{"formula": "V3WSi2C6", "sg": "No. 156", "xc": "DFT-HSE06", "remark": "doubtful: it includes the strain energy of another functional's geometry", "ΔH_f [eV/atom]": 0.14}
{"formula": "BaAuZn2Si", "sg": "No. 107", "xc": "DFT (LDA)", "near-Fermi-level density of states (DOS, window half-width ≈ 0.2 eV) [states/eV per atom]": 0.374}
{"formula": "Ba2SbGeAs", "sg": "P21/m", "xc": "PET-OMat-S (machine-learned potential)", "compression modulus [GPa]": 25}
{"formula": "FrKAlAgCl6", "sg": "No. 216", "xc": "SCAN", "calculated E_gap [eV]": 2.78}
{"formula": "alpha-Sn", "sg": "Fd-3m", "lab value": "volume 34.19 Å³/atom (diffraction)", "xc": "DFT-PBEsol", "V/N [Å3/atom]": 34.9}
{"formula": "LuInS3", "sg": "No. 36", "xc": "DFT-r2SCAN", "remark": "doubtful: it includes the strain energy of another functional's geometry", "ΔH_f [eV/atom]": -1.52}
{"formula": "Ba2UCu2S5", "sg": "C2/m", "lab value": "a = 13.606, b = 4.082, c = 9.322 Å (153 K, on the paper's own axes)", "xc": "DFT-PBEsol", "length of lattice vector a [Å]": 13.46, "length of lattice vector b [Å]": 3.984, "lattice constant c [Å]": 9.187, "density ρ [g cm⁻³]": 6.003, "⟨d_NN⟩ [Å]": 2.479, "lattice parameter β (conventional cell) [°]": 116.0}
{"formula": "Ir2Rh3Ag", "sg": "No. 156", "xc": "DFT-r2SCAN", "near-Fermi-level density of states (DOS, window half-width ≈ 0.2 eV) [states/eV per atom]": 1.228}
{"formula": "BaSnBi2", "sg": "Cmcm", "case": "+1% biaxial strain in the (100) plane", "xc": "DFT-r2SCAN", "largest Ba–ligand distance in the first coordination shell [Å]": 4.407, "strain perpendicular to the (100) plane [%]": -1.407}
{"formula": "Nb4Pd4Si3Ge", "sg": "Pm", "case": "-3.6% uniaxial strain along [010]", "xc": "OFR2", "calculated E_gap [eV]": 0.00}
{"formula": "NaAlSSe", "sg": "No. 160", "xc": "DFT-r2SCAN", "ΔH_f [eV/atom]": -1.27}
{"formula": "C5H4N2O3S2", "sg": "P-1", "case": "at 1 GPa", "xc": "r2SCAN+D3(BJ)", "conduction-band effective mass [m₀]": 2.13}
{"formula": "C10H10Ru", "sg": "No. 62", "xc": "HSE06+D3", "calculated min. direct gap [eV]": 5.180}
{"formula": "C7Cl5N", "sg": "No. 7", "xc": "PET-MAD-S 1.6+D3(BJ) (machine-learned potential)", "V/N [Å3/atom]": 18.4}
{"formula": "CaGe4O9", "sg": "No. 5", "case": "(010) biaxial strain, ε = +1%", "xc": "DFT-PBEsol", "strain energy per atom [meV atom⁻¹]": 1.339, "average in-plane stress (tensile positive) [GPa]": 1.956}
{"formula": "V3MoC4", "sg": "No. 74", "xc": "DFT-r2SCAN", "ΔH_f [eV/atom]": -0.42}